{"formula": "AlGa3O6", "sg": "R3", "case": "+3% biaxial strain in the (0001) plane", "observed": "Al0.5Ga1.5O3 (alloy, monoclinic beta, C2/m): band gap 5.15 eV (film, XPS energy loss onset)", "xc": "r2SCAN+D3(BJ)", "calculated bandgap [eV]": 3.10}
{"formula": "BeF4KNa", "sg": "No. 173", "xc": "r2SCAN", "calculated bandgap [eV]": 7.01}
{"formula": "gallium phosphide", "observed": "band gap 2.27 eV", "xc": "GW (G0W0@LDA)", "calculated bandgap [eV]": 2.23}
{"formula": "Heusler Au2InTb", "xc": "LDA", "calculated bandgap [eV]": 0.00}
{"formula": "C6Si5Sn", "sg": "No. 156", "case": "-1.5% uniaxial strain parallel to [11-20]", "xc": "GFN1-xTB (tight binding)", "calculated bandgap [eV]": 1.74}
{"formula": "GeSiO4", "sg": "P21", "xc": "PBE", "calculated bandgap [eV]": 4.03}
{"formula": "ordered Ge0.9Si0.1", "sg": "No. 119", "xc": "r2SCANh", "remark": "doubtful: the step to a band edge, which was taken from another method's bands, may not hold here", "calculated bandgap [eV]": 0.94}
{"formula": "Au4In7Sb", "sg": "No. 38", "case": "-3% uniaxial strain parallel to [010]", "xc": "vdW-DF2", "calculated bandgap [eV]": 0.00}